Computed values

- barium cadmium phosphide BaCd2P2 (P-3m1), 6 GPa: HSE06@PBE theoretical minimum vertical band gap 1.868 eV; vs measured: BaCd2P2 (P-3m1) at ambient pressure: band gap 1.46 eV (powder, photoluminescence)
- FePt4Co3 (P-4m2), +1.5% biaxial strain in the (001) plane: EAM (force field) ΔE vs. the undeformed cell 2.529 meV per atom, ⟨σ∥⟩ (tension positive) 2.013 GPa
- GaAlNP (P3m1), -1% (0001) biaxial strain: PET-OMAD-S+D3(BJ) (machine-learned potential) ΔE vs. the undeformed cell 2.001 meV per atom, ⟨σ∥⟩ (tension positive) -2.200 GPa
- γ-magnesium hydride (Pbcn): PET-OMat-S (machine-learned potential) V/N 10.0 A^3/atom; vs measured: MgH2 (P42/mnm): volume 10.27 Å³/atom (diffraction)